DFT results

crystal  symmetry  theory  shear modulus [GPa]  Young's modulus [GPa]  Poisson ratio  density [g/cm³]  hydrostatic bulk modulus [GPa]  universal anisotropy index  experimental value
SrN2  I4/mmm  DFT-r2SCAN  38.0  97.6  0.28  4.15  72.5  3.3  bulk modulus 78 GPa (298 K, synchrotron powder XRD in a diamond-anvil cell)
RhY2La  Pnma  DFT-r2SCAN  20.3  53.8  0.33  6.05  50.6  0.51  -
La6GaSn2  P-62m  DFT-r2SCAN  19.6  51.3  0.31  6.27  45.0  0.11  -
KNi(CO3)2  R-3  r²SCAN+U  25.9  66.6  0.29  2.97  49.5  2.1  -
Cr3MgY4O12  P-1  r²SCAN+U  102  259  0.28  5.51  192  0.10  -
Y3MgRh8  R3m  DFT-r2SCAN  66.3  176  0.32  8.97  166  0.29  -
La3Ga3Al2SnO14  P321  DFT-r2SCAN  50.4  135  0.34  5.62  138  0.28  -
RhCrAlO6  P42nm  DFT-r2SCAN  114  295  0.29  5.36  237  2.0  -